{"formula": "Al3B3Sb4As2", "sg": "P3m1", "xc": "MS2", "volume [Å³ per atom]": 21.6}
{"formula": "SnPS₃", "sg": "R3̄, no. 148", "xc": "r2SCAN+rVV10", "volume [Å³ per atom]": 24.0, "measured": "SnPS3 (P21/c): volume 22.66 Å³/atom (diffraction)"}
{"formula": "RbBaP", "sg": "F4̄3m, no. 216", "xc": "PET-OMAD-S (machine-learned potential)", "volume [Å³ per atom]": 38.1}
{"formula": "TaZrW₂C₄", "sg": "P2/m, no. 10", "xc": "r2SCAN+SOC", "volume [Å³ per atom]": 11.1}